DyTl (Pm-3m): theory against experiment

### Lattice constant a
| source | value | notes |
|---|---|---|
| PBEsol | 3.772 Å | calculated |
| experiment | 3.743 Å | CsCl type, X-ray diffraction |

### Volume
| source | value | notes |
|---|---|---|
| PBE | 27.38 Å³/atom | calculated |
| MACE-MPA-0 (machine-learned potential) | 27.59 Å³/atom | calculated |
| PBEsol | 26.84 Å³/atom | calculated |
| r2SCAN | 26.72 Å³/atom | calculated |
| experiment | 26.22 Å³/atom | diffraction |